compound  space group  functional  remark  result  experiment
Sc4OsBrCl3  P-1  HSEsol  -  net spin moment 0.0 μB per atom  -
Mn3 O6 Rb1  #12  DFT-r2SCAN  -  calculated E_gap 0.9 eV  -
Mn5 O24 Si8 Zr1  #21  r²SCAN+U+rVV10  -  density 3.98 g/cm^3; energy relative to the most stable decomposition products 40 meV atom⁻¹  -
Li2SiO3  Cmc21  DFT-r2SCAN  -  density 2.55 g/cm^3; energy relative to the most stable decomposition products -42 meV atom⁻¹; crystal binding energy relative to isolated atoms 5.46 eV atom⁻¹  density = 2.52 g/cm³ (298 K)
SiP2H2  Fdd2  DFT-r2SCAN  -  density 1.87 g/cm^3; energy relative to the most stable decomposition products 28 meV atom⁻¹; crystal binding energy relative to isolated atoms 3.29 eV atom⁻¹  -
F18 Na3 Ti4  #148  DFT-r2SCAN  -  heat of formation -3.5 eV atom⁻¹  -
Co3 Ga2 La1  #191  DFT-r2SCAN  -  net spin moment 0.0 μB per atom  -
Li1 Sn1 Te2  #166  DFT-r2SCAN  -  net spin moment 0.0 μB per atom  -
Ba2BiCuSe4  Amm2  r²SCAN+rVV10  -  net spin moment 0.0 μB per atom  -
Co2 Mn1 Sn1  #225  DFT-PBE  -  volume 13 A^3/atom  volume = 13.57 Å³/atom (diffraction)
Li2 O2 Sr1  #164  DFT-HSE06  -  calculated direct gap E_g^dir 5.93 eV  -
cubic Zr2C  #227  DFT-PBE  -  net spin moment 0.0 μB per atom  -
CuPt2AuS3  Imma  r²SCAN+rVV10  -  net spin moment 0.0 μB per atom  -
Cl3 Ge1 K1 Sr3  #214  HSEsol  -  calculated E_gap 0.7 eV  -
Ba2 H5 Ir1  #31  DFT-r2SCAN  -  net spin moment 0.0 μB per atom  -
B4 Ni1 Np1  #139  DFT-r2SCAN  the magnetic order is undecided  net spin moment 0.7 μB per atom  -
Fe2 Hf1 Si2  #57  DFT-r2SCAN  -  density 8.75 g/cm^3; energy relative to the most stable decomposition products -24 meV atom⁻¹; crystal binding energy relative to isolated atoms 5.54 eV atom⁻¹; density of states at the Fermi energy 0.49 per eV per atom  -
Al1 As1 O6 Pb2  #146  r²SCAN+rVV10  -  calculated direct gap E_g^dir 3.61 eV  -
Br1 Eu1 H2 O2  #11  the Hubbard-I limit (on PBEsol, with multiplets scaled to measurement)  -  energy to transfer an electron from the filled bands into the 4f shell 2.95 eV; Hubbard-I lanthanide valency 3  -
B5 Mn3 W2  #63  DFT-r2SCAN  -  net spin moment 0.0 μB per atom  -
CsCl-type CsI  #221  G0W0 with spin-orbit coupling  -  calculated E_gap 6.1 eV  band gap = 6.2 eV
CsFeGeO4  C2  r²SCAN+U  -  maximum local moment m_max 3.74 μ_B; saturation magnetization 0.00 T; energetic preference for ferromagnetism over the lowest-lying alternative ordering -120.9 meV per magnetic atom  -
Ca3Pt4In4  I-43m  DFT-r2SCAN  -  net spin moment 0.0 μB per atom  -
Ba2 Cr1 Cs1 Te4  #20  DFT-r2SCAN  -  heat of formation -1.3 eV atom⁻¹  -